DFT results

Crystal & Symmetry & System & Method & Remark & Result & experiment \\
\hline
Cs$_{4}$TiSnCl$_{12}$ (cesium titanium tin chloride) & P4/mmm & under an applied pressure of 2 GPa & PBEsol & doubtful & hole mass (harmonic mean over directions) 1.455 m_e & - \\
Ga$_{2}$AlP$_{2}$Sb & P3m1 & - & PBE & - & volume 23.7 Å³ per atom & - \\
double perovskite Sr$_{2}$CaWO$_{6}$ & P2$_{1}$/c & - & PBE0@PBE & - & theoretical smallest direct gap 5.764 eV & band gap = 3.51 eV (double perovskite, powder, optical gap quoted from earlier work) \\
Sr$_{2}$SnS$_{4}$ (strontium tin sulfide) & Ama2 & uniaxial strain ε = +1% along [100] & r²SCAN & doubtful & hole mass (harmonic mean over directions) 1.361 m_e & - \\
V$_{4}$CN$_{3}$ & Pm$\bar{3}$m & - & GFN1-xTB (tight binding) & - & lowest optical phonon at the zone centre (negative if imaginary) 123.8 cm⁻¹ & - \\
Li2TaNbO6 & R-3 & - & HSE06@PBE & - & theoretical band gap 4.82 eV & - \\
SbBr$_{3}$ & R$\bar{3}$ & - & GW (G₀W₀@PBE) & - & theoretical band gap 3.37 eV & - \\
CaAg$_{5}$ intermetallic & P6/mmm & - & MACE-MPA-0 (machine-learned potential) & - & elastic constant C44 23.62 GPa; Poisson's ratio (Hill average) 0.308; longitudinal speed of sound in a polycrystal 3.547 km/s; transverse speed of sound in a polycrystal 1.868 km/s; elastic Debye temperature 222.9 K & - \\
rock-salt BaO & Fm-3m & at 2 GPa & LDA & - & hole mass (harmonic mean over directions) 0.895 m_e & - \\
CoCuIn & P3m1 & +0.5% biaxial strain in the (0001) plane & LDA & - & density of states within about 0.2 eV of the Fermi level 0.739 states/eV per atom; energy relative to the unstrained cell 0.641 meV/atom; mean in-plane stress, positive in tension 1.687 GPa & - \\
HfW$_{3}$N$_{4}$ (hafnium tungsten nitride) & Cmmm & - & PBE & - & density 15.38 g/cm³; mean distance to the nearest neighbour 2.161 Å; lattice constant a 5.686 Å; lattice constant b 8.668 Å; lattice constant c 3.444 Å; mean distance from the W site to its 6 nearest neighbours 2.200 Å & - \\
MgCdZnO$_{3}$ (magnesium cadmium zinc oxide) & Cm & (001) in-plane biaxial strain of -1.5% & PBE & - & longest distance from Zn to its first shell of neighbours 2.030 Å; strain normal to the (001) plane 1.558 % & - \\
Ni$_{3}$Cu intermetallic & Pmmm & - & PBE & - & volume 11.1 Å³ per atom & - \\
ZrSiO$_{4}$ & I$\bar{4}$m2 & - & MACE-MPA-0 (machine-learned potential) & - & elastic constant C44 62.05 GPa; Poisson's ratio (Hill average) 0.343; longitudinal speed of sound in a polycrystal 7.937 km/s; transverse speed of sound in a polycrystal 3.877 km/s; elastic Debye temperature 569.4 K & ZrSiO4 (zircon (metamict)): transverse speed of sound = 4.086 km/s (298 K, metamict, radiation-damaged; Hill average, ultrasonic pulse); ZrSiO4 (zircon, I41/amd): Poisson's ratio = 0.25 (298 K), Debye temperature = 725 K (derived from elastic constants); ZrSiO4 (zircon, metamict): longitudinal speed of sound = 8.308 km/s (single crystal, 298 K, metamict (radiation-damaged), Hill average from single-crystal elastic constants, ultrasonic pulse) \\
HfPtS$_{2}$Se$_{2}$ & Pm & shear strain of +3% between the [010] and [100] directions & PBE+D3(BJ) & without LO-TO splitting & highest zone-center phonon frequency 328 cm⁻¹ & - \\
CuAgCr$_{2}$Ti$_{2}$S$_{8}$ & Imm2 & uniaxial strain ε = +1% along [100] & HSE06 & - & theoretical band gap 0.51 eV & - \\
V$_{2}$CO & R$\bar{3}$m & (0001) in-plane biaxial strain of -4.5% & PBEsol & - & lattice constant a 2.793 Å; lattice constant c 15.14 Å; density 6.323 g/cm³; mean distance to the nearest neighbour 1.998 Å; shortest distance from O to its first shell of neighbours 2.162 Å; longest distance from O to its first shell of neighbours 2.162 Å & - \\
Hf$_{2}$TiSiO$_{8}$ & Cmm2 & (100) in-plane biaxial strain of +2% & AM05 & - & theoretical smallest direct gap 2.072 eV & - \\
Ni$_{4}$TiSiO$_{8}$ & F$\bar{4}$3m & uniaxial strain ε = -0.8% along [001] & PBEsol & - & density 5.402 g/cm³; mean distance to the nearest neighbour 1.820 Å; shortest distance from O to its first shell of neighbours 1.672 Å; longest distance from O to its first shell of neighbours 2.002 Å; mean transverse strain 0.276 % & - \\
Ga$_{3}$P$_{2}$As & P3m1 & under an applied pressure of 4 GPa & HSE06@PBE & - & theoretical band gap 1.92 eV & - \\
Pb$_{4}$CdSe$_{3}$Te$_{2}$ & Cm & - & r²SCAN & - & mean electron effective mass 0.20 electron masses & - \\
TaNbO$_{5}$ (tantalum niobium oxide) & Pm & +2% uniaxial deformation along [001], cell otherwise fixed & HSEsol & - & theoretical band gap 3.45 eV & - \\
SnPbSeTe & R3m & - & rVV10 & - & density 6.890 g/cm³; mean distance to the nearest neighbour 3.130 Å; lattice constant a 4.494 Å; mean distance from the Pb site to its 6 nearest neighbours 3.209 Å & - \\
VNbCN & P3m1 & - & r²SCAN & - & density of states within about 0.2 eV of the Fermi level 0.508 states/eV per atom; mean Fermi velocity 3.629 10⁵ m/s & - \\